DFT results

Compound  Space group  Case  Theory  Remark  V/N [Å³ per atom]  experiment
In$_{5}$Al$_{2}$As$_{4}$P$_{3}$  #160  -  LDA  -  25  -
ordered Mg$_{0.2}$Zn$_{0.8}$Se$_{0.6}$Te$_{0.4}$  #8  +2% biaxial strain in the (001) plane  PET-MAD-S 1.6 (machine-learned potential)  -  26  -
AgTl$_{2}$AsS$_{2}$  #119  at 1 GPa  B1WC  -  26  -
GeF$_{4}$  #217  -  LDA  -  13  volume = 16.50 Å³/atom (diffraction)
TlCdRhCl$_{6}$  #149  +0.5% biaxial strain in the (10-10) plane  SCAN+rVV10  -  28  -
W3NbMo2Ru3Ni3  P-1  -  HSE06  -  14  -
NbTiMo$_{4}$  #156  -  optB86b-vdW  -  16  -
GaBr$_{2}$I  #2  at 2 GPa  rVV10  -  31  -
Ba$_{2}$MnTeO$_{6}$  #225  -  vdW-DF2  not the ground state  15  volume = 13.82 Å³/atom (2 K, diffraction)
cristobalite-type PNO  #24  -  PET-OMat-S (machine-learned potential)  -  13  -
wurtzite ZnSe  P63mc  -0.5% uniaxial strain along [11-20]  Stillinger-Weber (force field)  -  23  unstrained ZnSe (P63mc): volume = 22.39 Å³/atom (diffraction)
LuSc$_{3}$GaN$_{5}$  #160  -  PBEsol  -  11  -